DFT results

formula & space group & method & shear modulus [GPa] & Young's modulus [GPa] & expt. \\
\hline
Cr2Mo2N3 & P-3m1 & r2SCAN meta-GGA & 134.8 & 350 & - \\
Sr2CoPd6 & Fm-3m, #225 & r2SCAN meta-GGA & 13 & 38 & - \\
Pd3Hg5Te & Ima2, #46 & r2SCAN+rVV10 & 25 & 70 & - \\
C4P2F12 & P-1, #2 & r2SCAN+rVV10 & 6 & 15 & - \\
NaNbO3 & Fd-3m, #227 & r2SCAN meta-GGA & 76 & 186 & - \\
Sn2V3S6 & R-3, #148 & r2SCAN meta-GGA & 34 & 85 & - \\
Mn4PtAl2B4O12 & I-42m, #121 & r2SCAN+U & 55 & 146 & - \\
YNi2 & Fd-3m & r2SCAN meta-GGA & 51 & 135 & - \\
Fe3O4 & Cmcm, #63 & r2SCAN+U & 80 & 211 & Fe3O4 (Fd-3m): shear modulus = 55.5 GPa (ultrasonic interferometry in a multi-anvil press); Fe3O4 (cubic, Fd-3m): Young's modulus = 230 GPa (293 K, polycrystal average from single-crystal data) \\
ordered ScIn0.5Ga0.5 & Fm-3m, #225 & r2SCAN meta-GGA & 22 & 60 & - \\
rock-salt CaO & Fm-3m, #225 & r2SCAN meta-GGA & 82 & 200 & shear modulus = 80.59 GPa (lime, 298 K), Young's modulus = 200 GPa (ceramic) \\
V4PdGa3 & P-4m2, #115 & DFT (PBEsol) & 61 & 162 & - \\
RbCdInBi2 & P21/m & r2SCAN+rVV10 & 12 & 31 & - \\
Ti4CrMnAl2 & P-4m2, #115 & r2SCAN meta-GGA & 66 & 163 & - \\
V3CS2 & R-3m, #166 & r2SCAN meta-GGA & 89 & 222 & - \\
InCr2W2O3F9 & R32, #155 & r2SCAN+U & 34 & 89 & - \\
V4Co2BeB12 & Immm, #71 & r2SCAN meta-GGA & 203 & 493 & - \\
GaV4O10 & C2/m, #12 & r2SCAN meta-GGA & 22 & 60 & - \\
ordered Hf0.875Zr0.125C & Fm-3m, #225 & r2SCAN meta-GGA & 191 & 455 & - \\
TaReOs & I4mm & r2SCAN meta-GGA & 135 & 354 & - \\
Mn2IrPd4Zn5 & P4/mmm, #123 & r2SCAN meta-GGA & 65 & 172 & - \\
Mg11V5O16 & P4/mmm, #123 & r2SCAN+U & 118 & 288 & - \\
Fr2SbH & I4mm, #107 & r2SCAN+rVV10 & 3 & 8 & - \\
cubic LaH2 & - & r2SCAN meta-GGA & 37 & 93 & - \\